{"compound": "MgPt2Sn3", "space_group": "No. 224", "method": "r2SCAN", "calculated band gap [eV]": 0.00}
{"compound": "FeGe3Mn4", "space_group": "No. 162", "method": "r2SCAN", "calculated band gap [eV]": 0.00}
{"compound": "Al3As4K6Na3Sb2", "space_group": "No. 72", "method": "HSE06", "calculated band gap [eV]": 1.79}
{"compound": "CsAl7Sb4As2Te2", "space_group": "I-4m2", "method": "r2SCAN+rVV10", "calculated band gap [eV]": 1.24}
{"compound": "CaNb2O4", "space_group": "No. 57", "method": "HSE06", "calculated band gap [eV]": 2.09}
{"compound": "Nb2O5", "space_group": "P42/m", "method": "HSE06", "calculated band gap [eV]": 3.49, "lab value": "Nb2O5 (phase not stated): band gap = 3.4 eV (n-type)"}
{"compound": "Na22Ge8Se7", "space_group": "P-3", "method": "r2SCAN", "calculated band gap [eV]": 1.63}
{"compound": "CSi", "space_group": "No. 223", "method": "HSE06", "calculated band gap [eV]": 2.85, "lab value": "CSi (phase not stated): band gap = 2.86 eV (indirect)"}
{"compound": "Al5As9Be2Si2", "space_group": "No. 20", "method": "HSE06", "calculated band gap [eV]": 1.82}
{"compound": "Pb4B6O13", "space_group": "I-43m", "method": "HSE06", "calculated band gap [eV]": 3.94}
{"compound": "Al7F24Pt", "space_group": "No. 2", "method": "r2SCAN0", "calculated band gap [eV]": 4.30}
{"compound": "CaRb2Se2", "space_group": "No. 72", "method": "HSE06", "calculated band gap [eV]": 3.10}
{"compound": "Mg2Al2S5", "space_group": "P-3m1", "method": "HSE06", "calculated band gap [eV]": 2.94}
{"compound": "TlCuF3", "space_group": "I4/mcm", "method": "HSE06", "calculated band gap [eV]": 3.66}
{"compound": "Bi2O3", "space_group": "No. 227", "method": "G0W0 with spin-orbit coupling", "calculated band gap [eV]": 3.89, "lab value": "Bi2O3 (phase not stated): band gap = 2.8 eV (n-type electrode)"}
{"compound": "Ge5N10O6Re4Zn3", "space_group": "No. 160", "method": "r2SCAN", "calculated band gap [eV]": 1.70}
{"compound": "chalcopyrite As2MgSi", "space_group": "No. 122", "method": "DD-RSH-CAM with spin-orbit coupling", "calculated band gap [eV]": 1.88, "lab value": "band gap = 1.83 eV"}
{"compound": "O40OsSr16W7", "space_group": "No. 1", "method": "r2SCANh", "calculated band gap [eV]": 1.36}
{"compound": "Bi2Br2Sn", "space_group": "No. 166", "method": "HSE06+D3", "calculated band gap [eV]": 0.00}
{"compound": "KLa2NaO8V2", "space_group": "No. 11", "method": "HSE06", "calculated band gap [eV]": 2.88}
{"compound": "N4Si2W", "space_group": "No. 160", "method": "evGW0", "calculated band gap [eV]": 3.18}
{"compound": "Ba2La2Bi3", "space_group": "R-3m", "method": "r2SCAN", "remark": "without spin-orbit coupling", "calculated band gap [eV]": 0.06}
{"compound": "O11Sr3Ti4", "space_group": "No. 65", "method": "HSE06", "calculated band gap [eV]": 3.04}
{"compound": "Mo3Nb2O14", "space_group": "No. 44", "method": "HSE06", "calculated band gap [eV]": 2.48}
{"compound": "orthorhombic La2O5Ti", "method": "HSE06", "calculated band gap [eV]": 5.20}
{"compound": "FLi2NaS", "space_group": "No. 194", "method": "r2SCAN+rVV10", "calculated band gap [eV]": 3.75}
{"compound": "Al23Ge2N36Y11", "space_group": "No. 1", "method": "an optimally tuned hybrid with spin-orbit coupling", "calculated band gap [eV]": 2.54}
{"compound": "AsCaCr4Mg4NaO24Si5", "space_group": "No. 120", "method": "r2SCANh", "calculated band gap [eV]": 4.57}
{"compound": "Hf3PoTeTi", "space_group": "No. 99", "method": "r2SCAN+D4", "calculated band gap [eV]": 0.00}
{"compound": "LiNaO", "space_group": "No. 129", "method": "HSE06", "calculated band gap [eV]": 4.68}
{"compound": "As2F6O6Sb2Zn3", "space_group": "No. 42", "method": "HSE06", "calculated band gap [eV]": 4.85}
{"compound": "CoGeO5Y", "space_group": "No. 55", "method": "r2SCAN", "calculated band gap [eV]": 1.58}